Calculated properties

BaHgBiH (P4/nmm, No. 129) by DFT-LDA → calculated band gap 0.00 eV
TiTaPtAl5 (P4/mmm, No. 123) by hybrid DFT (HSE06) → calculated band gap 0.00 eV
CdHg2Zn2Se5 (I-4m2, No. 119) by vdW-DF-cx → calculated band gap 0.19 eV
Ta7Pt (I4/mmm, No. 139) by OFR2 → calculated band gap 0.00 eV
ε-indium monoselenide by PBEsol+D3 → calculated band gap 0.30 eV [experiment: band gap = 1.31 eV (4 K, near-band-edge photoluminescence peak)]
delafossite AgAlO2 (R-3m), +1% biaxial strain in the (0001) plane, other dimensions held by hybrid DFT (HSE06) → calculated band gap 2.82 eV [experiment: unstrained AgAlO2 (3-layer polytype, R-3m): band gap = 3.2 eV (powder, diffuse reflectance)]
K3TeH (Pm-3m, No. 221) by RS-DDH → calculated band gap 4.59 eV
GeAs2Te4 (R-3m), +2.4% biaxial strain in the (0001) plane, other dimensions held by r²SCAN+rVV10 → calculated band gap 0.26 eV